Simulation summary

| Compound | Space group | System | experiment | Functional | Volume V from the PBE functional revised for solids (PBEsol) [Å3/atom] | E_form at the PBEsol level [eV per atom] |
|---|---|---|---|---|---|---|
| Th5SbTe4 | I4/m | compare: mixture | - | PBEsol | 30.52 | -1.014 |
| ScCuSn | P6_3mc | compare: structure | - | PBEsol | 18.52 | -0.591 |
| KNaCl2 | Imma | compare: mixture | - | PBEsol | 26.46 | -1.895 |
| fluorite-type PtGa2 | Fm-3m | compare: mixture | volume = 17.21 Å³/atom (diffraction) | PBEsol | 17.29 | -0.579 |
| Hf3Ni3Sb4 | I-43d | compare: mixture | - | PBEsol | 18.11 | -0.627 |
| Lu3In3SiF22 | Fm-3m | compare: mixture | - | PBEsol | 16.21 | -3.239 |
| LiPdF2 | R-3m | compare: mixture | - | PBEsol | 10.50 | -1.903 |
| YCoGa2 | Cmcm | compare: mixture | - | PBEsol | 16.69 | -0.581 |